At the PBEsol level, Sn₂Ge₃SeTe₄ (space group #44) shows a mean atomic volume of 27.2 Å³ per atom.

At the N12 level, Sn₂Si₄GeC (space group #6) shows a ΔEf of 0.34 eV/atom.

According to r2SCAN, IrAg₂NiAl₄ (space group #42) has a mean atomic volume of 14.2 Å³ per atom.

At the r2SCAN level, the (11-20) surface of Co₂Sb₃ (space group #167) (9.6 Å film) shows a computed band gap of 0.00 eV.

According to PBEsol, YAgCuIn (space group #216) has a mean atomic volume of 19.0 Å³ per atom.

At the r2SCAN level, a neutral Hf vacancy defect (VHf) in ScHf₆N₈ (space group #225) (30-atom cell, from the pure elements) shows a defect formation energy of 5.11 eV.

At the PBEsol level, Sc₅SiSe₃S (space group #8) shows a speed of sound (longitudinal, polycrystalline) of 5.996 km/s, a transverse elastic wave velocity in the polycrystal of 3.455 km/s and a Debye temperature ΘD from the average sound velocity of 426.8 K.

According to PBEsol+DMFT, CrSeI (space group #59) has a largest screened d-shell local moment in the paramagnetic phase of 3.277 μ_B and an instantaneous d-shell moment (maximum over sites) of 3.474 μ_B.

According to PBEsol+DMFT, a Zr substitutional on Mo (ZrMo) in AlB2-type MoB₂ (25% Zr) has a largest screened d-shell local moment in the paramagnetic phase of 0.156 μ_B and an instantaneous d-shell moment (maximum over sites) of 1.742 μ_B.

At the r2SCAN level, the (001) surface of K4InBr5 (space group I4/m) (9.8 Å film) shows a VBM depth below vacuum of 5.11 eV.

At the r2SCAN+rVV10 level, the (110) surface of FeSi2 (space group Fm-3m) (3.8 Å film) shows a work function Φ of 4.76 eV. Measurements on FeSi2 (Cmce) find a work function of 4.7 eV (film, ultraviolet photoelectron spectroscopy).

According to r2SCAN, a neutral Zn vacancy defect (VZn) in Sc₄Rh₂PdZn (space group #166) (32-atom cell) has a density of states within about 0.4 eV of the Fermi energy of 0.559 states/eV per atom.